With rev-vdW-DF2, we obtain for trigonal S3Se3TiZr2 (space group P3m1, no. 156) a volumetric mass density of 4.600 g/cc, an average distance from each atom to its closest neighbor of 2.563 Å, a lattice constant a of 3.634 Å, a cell parameter along the c axis of 17.78 Å and an average Zr-site bond length (6 nearest neighbors) of 2.617 Å.
Calculations on InGaSeTe (space group R3m) (+2.4% biaxial strain in the (0001) plane) with PBE+D3(BJ) yield a cell volume per atom of 30.4 Å^3/atom.
In experiments on YHg (Pm-3m), the volume is 24.96 Å³/atom (diffraction). Calculations on YHg (space group R-3m) with r²SCAN yield a cell volume per atom of 27.9 Å^3/atom.
In experiments on TeZn (F-43m), the electronic permittivity is 7.28. In experiments on TeZn (zincblende, F-43m), the refractive index is 2.8 (at 1030 nm). With GGA-PBEsol, we obtain for hexagonal TeZn (space group P6_3mc, no. 186) (remark: doubtful) a ⟨ε∞⟩ of 8.932 and an orientationally averaged refractive index in the long-wavelength limit of 2.989.